First-principles data

When a 2D form of strontium dithionate in R3, rhombohedral (layer count 2) is calculated with DFT-PBEsol (remark: doubtful: the cells may differ in a second way, such as a distortion that only some of them made, so their differences needn't come from the stated change), the theoretical minimum direct band gap is 5.835 eV.
We ran HISS on Au1 Ga1 S2 in Cc, monoclinic and found that its theoretical minimum direct band gap is 3.187 eV and its hole effective mass (harmonic mean over directions) is 0.433 m₀.
When a (010)-oriented surface of bismuth selenoiodide in Pnma, orthorhombic (6.3 Å thin film) is calculated with DFT-PBEsol, the theoretical minimum direct band gap is 1.358 eV. Experiment gives BiSeI (Pnma) a smallest direct gap of 1.39 eV (film, room-temperature photoluminescence peak).
We ran PBEsol+D3 on Cu2 Ga1 In1 Se2 Te2 in C2, monoclinic (remark: doubtful: the gap is so narrow that the bands may be crossed or inverted) and found that its theoretical minimum direct band gap is 0.115 eV.
When a sheet of InSb3S6 in Cmc21 (2 layers) is calculated with rVV10, the theoretical minimum direct band gap is 1.315 eV.
We ran DFT-HSE06 on the (110) surface of Mg5ZnO6 in P-4m2 (11.9 Å film) and found that its theoretical minimum direct band gap is 3.637 eV.
When a (10-11)-oriented surface of trigonal lithium hexafluorozirconate (9.5 Å thin film) is calculated with DFT-PBEsol, the theoretical minimum direct band gap is 6.346 eV.
We ran WC on Pb3 S2 Se1 in P2_1/m, monoclinic and found that its theoretical minimum direct band gap is 0.314 eV.
We ran DFT-HSE06 on the (010) surface of ThZrTiO6 in Cm (5.8 Å film) and found that its theoretical minimum direct band gap is 5.069 eV.
When a (10-11)-oriented surface of H6 Mg2 Sr1 in P-31m, trigonal (10.0 Å thin film) is calculated with DFT-PBEsol, the theoretical minimum direct band gap is 2.853 eV.
When a 2D form of Pd1 Se4 Sn1 in C2/m, monoclinic (layer count 2) is calculated with HISS, the theoretical minimum direct band gap is 1.565 eV.
We ran DFT-HSE06 on the (110) surface of FrZnI3 in Cmc21 (14.5 Å film) and found that its theoretical minimum direct band gap is 4.226 eV.
When the (100) surface of YBiV2O8 in I-4m2 (10.8 Å film) is calculated with HSE12+SOC, the theoretical minimum direct band gap is 4.394 eV. When bulk Bi0.5Y0.5VO4 (alloy, I41/amd) is measured, the band gap is 2.7 eV (diffuse reflectance onset).
When a (100)-oriented surface of Ag1 Ba1 Bi1 in P4/nmm, tetragonal (12.4 Å thin film) is calculated with HISS+SOC, the theoretical minimum direct band gap is 0.311 eV.
We ran HSEsol on a (100)-oriented surface of Mg1 Ni1 O3 in Pnma, orthorhombic (5.1 Å thin film) and found that its theoretical minimum direct band gap is 1.537 eV.
We ran DFT-r2SCAN on a (100)-oriented surface of ordered Cd0.2Hg0.8Te in Imm2, orthorhombic (9.2 Å thin film) (remark: doubtful: the cells may differ in a second way, such as a distortion that only some of them made, so their differences needn't come from the stated change) and found that its theoretical minimum direct band gap is 1.075 eV. When bulk Cd0.2Hg0.8Te (alloy, F-43m) is measured, the band gap is 0.15 eV (295 K, standard empirical value).
We ran rSCAN on Cd3 Mg2 S1 Te4 in R3m, rhombohedral and found that its theoretical minimum direct band gap is 1.390 eV.
When a thin film exposing the (101) face of As1 Ba1 Ca1 F1 (thickness: approx. 8 Å, indexing: ordered cell, substitution: Pb for outermost Ca) is calculated with DFT-HSE06, the theoretical minimum direct band gap is 1.450 eV.
When the (010) surface of CdZn3Te4 in Cm (10.9 Å film) is calculated with DFT-HSE06, the theoretical minimum direct band gap is 2.403 eV.
When a (010)-oriented surface of Ag1 O8 Sc1 Te2 in Cmmm, orthorhombic (3.6 Å thin film) is calculated with DFT-HSE06, the theoretical minimum direct band gap is 1.347 eV.
When Bi1 In1 O4 in Cmmm, orthorhombic is calculated with DFT-HSE06, the theoretical minimum direct band gap is 0.738 eV and the hole effective mass (harmonic mean over directions) is 1.511 m₀.
We ran rVV10 on a 2D form of ordered HfS0.5Se1.5 in Pmn2_1, orthorhombic (number of layers: 1) and found that its theoretical minimum direct band gap is 0.737 eV. In experiments on bulk HfS0.5Se1.5 (alloy, P-3m1), the band gap is 1.35 eV (300 K, optical absorption edge).
When a (010)-oriented surface of Ga2 S1 Se1 Te1 in Cm, monoclinic (9.7 Å thin film) is calculated with HISS, the theoretical minimum direct band gap is 2.819 eV.
We ran DFT (LDA) on a 2D form of alpha-tin monoxide (layer count 3) and found that its theoretical minimum direct band gap is 1.823 eV. As measured, bulk SnO (P4/nmm) has a smallest direct gap of 2.5 eV.